DFT results

We ran GW (G0W0 from PBE) on cubic ZrO2 in Fm-3m and found that its calculated bandgap is 4.65 eV. Experimentally, it has a band gap of 5.8 eV (cubic fluorite, indirect). We ran HSE06@PBE on a two-dimensional structure of PbBr₂ (both in-plane lattice constants changed by +1.2%) and found that its calculated direct band gap is 4.028 eV. We ran WC on W ((001) plane strained biaxially by -3%) and found that its calculated bandgap is 0.00 eV. When unstrained W (Im-3m) is measured, the band gap is 0 eV (a metal, no gap). When CuAu-ordered Ga₀.₅Al₀.₅N in P4̄m2 ((001) plane strained biaxially by -1%) is calculated with HSE06@PBE, the calculated direct band gap is 4.006 eV.